First-principles data

crystal & symmetry & system & functional & result & experimental value \\
\hline
Sn2GeC9 & P3m1 & - & PBEsol & mean density of states in a window of roughly ±0.4 eV centred on E$_{F}$ 0.183 states/eV per atom & - \\
ZrPtSe2Te2 & C2/m & - & optB88-vdW & mean density of states in a window of roughly ±0.4 eV centred on E$_{F}$ 0.282 states/eV per atom & - \\
VFeO$_{4}$ & F222 & in the FeNbO$_{4}$ lattice & PBEsol & mean density of states in a window of roughly ±0.4 eV centred on E$_{F}$ 0.275 states/eV per atom; max. Γ phonon freq. (computed cell) 676.4 cm^-1; largest on-site spin moment 3.627 μ_B & unstrained VFeO4 (P-1): ordered moment 4.51 μB (for Fe, the largest of three sites, along the ellipse's major axis, at 2 K, by neutron diffraction) \\
Re$_{2}$TiV$_{9}$ & Cmmm & - & optB88-vdW & mean density of states in a window of roughly ±0.4 eV centred on E$_{F}$ 1.262 states/eV per atom & - \\